Compound & Space group & Case & Functional & Result & measured \\
\hline
orthorhombic Ba2GdCu3O7 & - & - & r²SCAN+U & volume 13.5 Å³ per atom & - \\
Pt7Cd & #225 & - & r2SCAN & net magnetic moment 0.00 μB per atom & - \\
MgIn2Te4 & #82 & - & an optimally tuned hybrid with spin-orbit coupling & calculated band gap 2.07 eV & - \\
orthorhombic Ba2SiO4 & #62 & - & an estimate of Ce³⁺'s light (PBEsol ΔSCF and a learned potential's force constants, scaled to measurement) & estimated energy of Ce³⁺'s 5d-4f emission 3.42 eV & - \\
Cu8CoV7O32 & #42 & - & r²SCAN+U+rVV10 & volume 10.6 Å³ per atom & - \\
Ba2Sn3O8 & C2/m & - & G0W0 with spin-orbit coupling & calculated band gap 4.43 eV & - \\
monoclinic TiBr4 & - & - & DD-RSH-CAM with spin-orbit coupling & calculated excess of the least direct gap over the band gap by DD-RSH-CAM 0.03 eV & - \\
TiTa2O6 & #2 & - & r2SCAN & formation energy -3.04 eV per atom & - \\
ZnIn2GeN4(210) surface & #7 & - & HSE06, as a correction to r²SCAN+rVV10 & ionisation energy by HSE06 6.02 eV; electron affinity by HSE06 4.24 eV & - \\
Hf6OsMo11O48 & #8 & - & r²SCAN+rVV10 & density 5.18 g/cm³; energy above competing phases 38 meV/atom; cohesive energy 6.29 eV/atom & - \\
SrZnBi2(112) surface & #139 & - & PBEsol & work function 3.57 eV & - \\
ordered CdTe0.2S0.8 & #82 & - & r2SCAN & net magnetic moment 0.00 μB per atom & - \\
ordered GaSb0.75As0.25 & #215 & - & HSE06+D3 & calculated least direct gap 0.87 eV; calculated band gap with spin-orbit coupling 0.30 eV; density 5.70 g/cm³; energy above competing phases 24 meV/atom & GaSb0.75As0.25 (alloy, F-43m): band gap = 0.68 eV (polycrystal, 300 K, optical) \\
In2AsSe & P4/mmm & (101) surface & r²SCAN+rVV10 & surface energy 0.60 J/m² & - \\
tetragonal spinel LiZnNbO4 & - & - & r²SCAN+rVV10 & volume 10.9 Å³ per atom & volume = 11.09 Å³/atom (diffraction) \\
antifluorite Be2C & - & - & r²SCAN+rVV10 & formation energy -0.30 eV per atom & formation enthalpy = -28 kcal/mol, or -0.405 eV/atom (cubic) \\
ZrAu2Cd(211) surface & #225 & - & r2SCAN & surface energy 1.40 J/m² & - \\
alpha-FeB2O4 & - & - & HSE06 & calculated band gap 4.08 eV & - \\
CuZn2AlS4 & #82 & - & HSE06 & volume 19.3 Å³ per atom & - \\
Zr2Be3Si(100) surface & #69 & - & r2SCAN & surface energy 2.33 J/m² & - \\
Ta7Co6 & R-3m & compare: mixture & PBEsol & band gap in PBEsol 0.00 eV & - \\
Cs2PbO2 & #2 & gold at the lead position & the study of a defect (r²SCAN+rVV10, against HSE06's band edges, with one trapped carrier's self-interaction removed) & defect's formation energy in mid-gap, under the growth that favours it 0.47 eV & - \\
RaCa7Zr12O32 & #8 & - & HSE06 & calculated band gap 5.37 eV & - \\
Ag4ZnGe2S7 & #9 & - & the study of doping limits (r²SCAN, against HSE06's band edges) & n-type doping limit below the conduction-band bottom 0.789 eV; p-type doping limit above the valence-band top 0.33 eV & - \\